Computed values

Formula	Symmetry	Case	Functional	Result	observed
LiCu₄PAs₂	P4/mmm	-	PET-OMAD-S (machine-learned potential)	second-order elastic constant C44 5.60 GPa	-
Ti₄CN₃	P4/mmm	-	PET-OMAD-S (machine-learned potential)	second-order elastic constant C44 145.2 GPa; Voigt-Reuss-Hill Poisson ratio ν_VRH 0.234; longitudinal sound velocity vl (polycrystalline) 9.645 km s⁻¹; vt (polycrystal) 5.681 km s⁻¹; θD from the mean sound velocity 887.7 K	-
PdPtSbAs	P3m1	-	PET-OMAD-S (machine-learned potential)	second-order elastic constant C44 11.21 GPa; Voigt-Reuss-Hill Poisson ratio ν_VRH 0.433; longitudinal sound velocity vl (polycrystalline) 3.721 km s⁻¹; vt (polycrystal) 1.278 km s⁻¹; θD from the mean sound velocity 162.2 K	-
HfWTi3C5	R3m	-	PET-OMAD-S (machine-learned potential)	second-order elastic constant C44 191.2 GPa	-
Ba₂CaTa₃O₉	P4/mmm	-	MACE-MPA-0 (machine-learned potential)	second-order elastic constant C44 39.83 GPa	-
wurtzite aluminum arsenide	P6₃mc	at the lattice parameters of GaAs	GFN1-xTB (tight binding)	second-order elastic constant C44 20.74 GPa; Voigt-Reuss-Hill Poisson ratio ν_VRH 0.200; longitudinal sound velocity vl (polycrystalline) 4.407 km s⁻¹; vt (polycrystal) 2.698 km s⁻¹; θD from the mean sound velocity 307.1 K	unstrained AlAs (F-43m): longitudinal speed of sound = 5.7 km/s (approximate, derived from GaAs/AlAs superlattice line frequencies with elastic model, along growth axis, Raman folded acoustic phonons); unstrained AlAs (cubic, F-43m): Debye temperature = 417 K (300 K); unstrained AlAs (zincblende, F-43m): Poisson's ratio = 0.3
TaCrN2	P-6	-	SevenNet-0 (machine-learned potential)	second-order elastic constant C44 59.40 GPa	-
Co2Ni3Cu3	P4mm	-	EAM (force field)	second-order elastic constant C44 95.36 GPa; Voigt-Reuss-Hill Poisson ratio ν_VRH 0.306; longitudinal sound velocity vl (polycrystalline) 5.161 km s⁻¹; vt (polycrystal) 2.727 km s⁻¹; θD from the mean sound velocity 404.2 K	-
NiZnSn₂	P3̄m1	-	PET-OMat-S (machine-learned potential)	second-order elastic constant C44 32.66 GPa	-
B2 cobalt aluminide	-	-	PBEsol	second-order elastic constant C44 152.2 GPa; Voigt-Reuss-Hill Poisson ratio ν_VRH 0.246; longitudinal sound velocity vl (polycrystalline) 7.453 km s⁻¹; vt (polycrystal) 4.325 km s⁻¹; θD from the mean sound velocity 637.8 K	Debye temperature = 630 K (calorimetric, adiabatic low-temperature calorimetry)
InLiO	P4/mmm	-	MACE-MPA-0 (machine-learned potential)	second-order elastic constant C44 28.69 GPa	-
TaNiSi	F4̄3m	-	r2SCAN	second-order elastic constant C44 85.04 GPa; Voigt-Reuss-Hill Poisson ratio ν_VRH 0.321; longitudinal sound velocity vl (polycrystalline) 5.586 km s⁻¹; vt (polycrystal) 2.865 km s⁻¹; θD from the mean sound velocity 388.6 K	-
ordered In₀.₅Sc₀.₅N	I4̄2d	-	PET-OMAD-S (machine-learned potential)	second-order elastic constant C44 61.77 GPa; Voigt-Reuss-Hill Poisson ratio ν_VRH 0.358; longitudinal sound velocity vl (polycrystalline) 6.058 km s⁻¹; vt (polycrystal) 2.850 km s⁻¹; θD from the mean sound velocity 388.7 K	-
B4AsPN2	P-42m	-	PET-OMAD-S (machine-learned potential)	second-order elastic constant C44 198.5 GPa; Voigt-Reuss-Hill Poisson ratio ν_VRH 0.195; calculated Vickers hardness (empirical relation) 24.35 GPa; longitudinal sound velocity vl (polycrystalline) 10.24 km s⁻¹; vt (polycrystal) 6.304 km s⁻¹; θD from the mean sound velocity 993.3 K	-
RbBiO₂	R3̄m	-	MACE-MPA-0 (machine-learned potential)	second-order elastic constant C44 29.22 GPa; Voigt-Reuss-Hill Poisson ratio ν_VRH 0.274; longitudinal sound velocity vl (polycrystalline) 3.967 km s⁻¹; vt (polycrystal) 2.214 km s⁻¹; θD from the mean sound velocity 273.6 K	-
cubic rhenium trioxide	-	-	optB88-vdW	second-order elastic constant C44 69.42 GPa; Voigt-Reuss-Hill Poisson ratio ν_VRH 0.278; longitudinal sound velocity vl (polycrystalline) 7.560 km s⁻¹; vt (polycrystal) 4.194 km s⁻¹; θD from the mean sound velocity 587.1 K	C44 = 68 GPa (ReO3 type, single crystal, 303 K, free vibration resonance), Poisson's ratio = 0.212 (cubic, 300 K, Hill average from single-crystal elastic constants, ultrasonic pulse), Debye temperature = 544 K (ReO3 type, single crystal, 78 K, from elastic constants)
Ba₂Sc₂CAs₂	P6̄m2	-	SevenNet-l3i5 (machine-learned potential)	second-order elastic constant C44 18.43 GPa; Voigt-Reuss-Hill Poisson ratio ν_VRH 0.352; longitudinal sound velocity vl (polycrystalline) 4.104 km s⁻¹; vt (polycrystal) 1.963 km s⁻¹; θD from the mean sound velocity 219.4 K	-
WAs₂ (tungsten diarsenide)	P6₃/mmc	-	MACE-MPA-0 (machine-learned potential)	second-order elastic constant C44 12.42 GPa; Voigt-Reuss-Hill Poisson ratio ν_VRH 0.369; longitudinal sound velocity vl (polycrystalline) 4.091 km s⁻¹; vt (polycrystal) 1.864 km s⁻¹; θD from the mean sound velocity 234.9 K	-
HgZnS2	P3m1	-	Stillinger-Weber (force field)	second-order elastic constant C44 22.70 GPa; Voigt-Reuss-Hill Poisson ratio ν_VRH 0.352; longitudinal sound velocity vl (polycrystalline) 4.465 km s⁻¹; vt (polycrystal) 2.133 km s⁻¹; θD from the mean sound velocity 253.6 K	-
GaAlInN₃	P3m1	-	PET-MAD-S 1.6 (machine-learned potential)	second-order elastic constant C44 118.8 GPa; Voigt-Reuss-Hill Poisson ratio ν_VRH 0.269; longitudinal sound velocity vl (polycrystalline) 7.674 km s⁻¹; vt (polycrystal) 4.316 km s⁻¹; θD from the mean sound velocity 662.6 K	-
PbSi₂N₄	I4̄2d	-	SevenNet-0 (machine-learned potential)	second-order elastic constant C44 85.59 GPa; Voigt-Reuss-Hill Poisson ratio ν_VRH 0.334; longitudinal sound velocity vl (polycrystalline) 6.043 km s⁻¹; vt (polycrystal) 3.016 km s⁻¹; θD from the mean sound velocity 437.5 K	-
In3NP2	P3m1	-	PET-OMat-S (machine-learned potential)	second-order elastic constant C44 28.58 GPa; Voigt-Reuss-Hill Poisson ratio ν_VRH 0.299; calculated Vickers hardness (empirical relation) 4.823 GPa; longitudinal sound velocity vl (polycrystalline) 4.671 km s⁻¹; vt (polycrystal) 2.503 km s⁻¹; θD from the mean sound velocity 293.4 K	-
CuZnO₂	R3m	-	MACE-MPA-0 (machine-learned potential)	second-order elastic constant C44 17.53 GPa; Voigt-Reuss-Hill Poisson ratio ν_VRH 0.409; longitudinal sound velocity vl (polycrystalline) 5.216 km s⁻¹; vt (polycrystal) 2.044 km s⁻¹; θD from the mean sound velocity 300.4 K	-
gamma-copper(I) iodide	-	-	GFN1-xTB (tight binding)	second-order elastic constant C44 24.23 GPa; Voigt-Reuss-Hill Poisson ratio ν_VRH 0.356; longitudinal sound velocity vl (polycrystalline) 3.772 km s⁻¹; vt (polycrystal) 1.785 km s⁻¹; θD from the mean sound velocity 193.1 K	C44 = 18.2 GPa (sphalerite), longitudinal speed of sound = 2.797 km/s (zincblende, single crystal, 300 K, Hill average of single-crystal constants, ultrasonic pulse), Debye temperature = 181 K (zincblende)